Calculated properties

KCl was studied in r2SCAN, where its volume per atom equals 30.7 A^3/atom. When it is measured, the volume is 30.94 Å³/atom (diffraction).
Within PBE, SnInLa4Si4 (space group P4/m, no. 83) (at a pressure of 1.5 GPa) is found to have a volume per atom of 24.9 A^3/atom.
Within HSE06, rocksalt NaBr (space group Fm-3m, no. 225) is found to have a calculated energy gap of 5.30 eV. Experiment gives it a band gap of 7.4 eV.
Within PBEsol, Co2PtNiSi4 (space group Pm) (-1.2% uniaxial strain along [010]) is found to have a calculated energy gap of 0.00 eV.
Within r2SCAN, CsCl-type AuLi (space group Pm-3m, no. 221) (remark: doubtful) is found to have an average v_F of 11.83 10⁵ m/s.
Within SevenNet-l3i5 (machine-learned potential), SnSi5C6 (space group P3m1) is found to have an elastic stiffness constant C44 of 99.16 GPa.
Bi2O2Se (space group I4/mmm, no. 139) was studied in PBEsol, where its softest optical mode frequency at q = 0 (negative if unstable) equals 55.50 cm^-1.
ordered In0.5Ga0.5P0.5As0.5 (space group R3m, no. 160) was studied in PBEsol, where its volume per atom equals 24.1 A^3/atom.
4H-ZnS (space group P6_3mc, no. 186) (P63mc starting geometry) was studied in PBE, where its volume per atom equals 20.3 A^3/atom. Experiment gives it a volume of 19.81 Å³/atom (4-layer polytype, diffraction).
Within PBE, cubic FeLaO3 (space group Pm-3m, no. 221) is found to have a magnetization M of 0.63 μB per atom. As measured, FeLaO3 (orthorhombic perovskite, Pnma) has a saturation moment per atom of 0.0088 μB (single crystal, in a saturating field, weak ferromagnetic moment of canted antiferromagnet).
Within GW (G0W0@PBE), hexagonal La2O3 (space group P-3m1, no. 164) is found to have a calculated energy gap of 5.15 eV. When it is measured, the band gap is 5.4 eV (single crystal, optical absorption edge).
PdNi5Al6 (space group C2/m) (+1.5% biaxial strain in the (010) plane, other dimensions held) was studied in PBEsol, where its DOS within ~0.4 eV of E_F equals 0.419 states/eV per atom, its E(ε) − E(0) equals 5.787 meV/atom and its ⟨σ_∥⟩ (tension positive) equals 5.092 GPa.
Ni3Sn (space group Fm-3m) was studied in LAK, where its DOS within ~0.2 eV of E_F equals 0.711 states/eV per atom and its average v_F equals 4.686 10⁵ m/s.
Within PBE, Y4Sb2S3 (space group P-43m, no. 215) is found to have a volume per atom of 34.1 A^3/atom.
Hg4CsAs3 (space group P4/mmm, no. 123) was studied in PBE, where its density equals 8.194 g/cc, its mean nearest-neighbour (NN) spacing equals 2.951 Å, its lattice parameter a equals 4.850 Å and its avg. NN distance at the Hg site (4 neighbors) equals 2.862 Å.
Within PBEsol, ordered Mg0.5Zn0.5O (space group C2/m, no. 12) (-2.4% strain applied along the [100] axis) is found to have a volume per atom of 9.4 A^3/atom.